PBE predicts that CaMg2Sb2 (space group P-3m1) (-1.2% biaxial strain in the (10-10) plane) has a cell volume per atom of 28.4 Å³ per atom. When unstrained CaMg2Sb2 (P-3m1) is measured, the volume is 28.51 Å³/atom (diffraction).

SCAN predicts that HfSiO4 (space group Cmmm) (+1.5% shear strain between [010] and [100]) has an electron effective mass of 0.56 m_e.

PBE gives trigonal Ag8Cu7Al (space group P3m1, No. 156) a cell volume per atom of 15.3 Å³ per atom.

r2SCAN predicts that Al5P2As3 (space group Imm2) has a calculated energy gap of 1.75 eV.

PBEsol gives tetragonal KCoF3 (potassium trifluorocobaltate(II)) (space group P4/mmm, No. 123) (-0.8% uniaxial strain along [110]) a maximum local spin moment of 2.515 μ_B, a strain energy per atom of 0.288 meV/atom and a uniaxial stress (+ tensile, − compressive) of -0.715 GPa. Experiment gives unstrained KCoF3 (P4/mmm) an ordered moment of 3.33 μB (powder, for Co, neutron diffraction).

PET-MAD-S 1.6 (machine-learned potential) gives rhombohedral InGa4P2As3 (space group R3m, No. 160) a G_Hill of 39.11 GPa, a Hill Young's modulus EH of 97.85 GPa, an elastic constant C11 of 123.8 GPa, an elastic constant C12 of 39.40 GPa, an elastic constant C13 of 31.31 GPa and an elastic constant C33 of 138.0 GPa.

r2SCAN predicts that cubic CdHg3Te4 (space group P-43m, No. 215) has a speed of sound (longitudinal, polycrystalline) of 2.839 km/s, a transverse wave speed cT in a polycrystalline solid of 1.369 km/s and an elastic-constant Debye temperature TD of 139.3 K.

PBEsol predicts that orthorhombic MnCoNi2 (space group Pmm2, No. 25) (-3% biaxial strain in the (001) plane) (remark: doubtful) has a total magnetic moment per atom of 1.00 μB per atom.

PBEsol gives AlTaO4 (space group I41md) an ε(0) of 29.8.

PBE predicts that monoclinic BaMgF2Br2 (space group Cm, No. 8) (remark: doubtful) has a hole effective mass (harmonic mean over directions) of 1.188 m_e.

LDA predicts that trigonal TaReSe4 (space group P-3m1, No. 164) (at 6 GPa) has a N(E) within ~0.4 eV of EF of 0.730 states/eV per atom.

PBE+D3(BJ) gives rhombohedral H2TaNbO6 (space group R3, No. 146) an a of 4.940 Å, a c-axis lattice parameter of 14.83 Å, a mass density of 5.912 g/cm3 and an average nearest-neighbor distance ⟨dNN⟩ of 1.620 Å.